cubic Mg2Sn was studied in r2SCAN0, where its G (polycrystalline average) equals 38.3 GPa, its polycrystalline Young's modulus E equals 91.1 GPa, its orientation-averaged Poisson's ratio equals 0.188, its elastic modulus C11 equals 94.2 GPa, its elastic modulus C12 equals 26.0 GPa and its elastic modulus C13 equals 26.0 GPa. In experiments on it, the shear modulus is 34.2 GPa (single crystal, isotropic average of measured single-crystal elastic constants), the C11 is 82.4 GPa and the C12 is 20.8 GPa.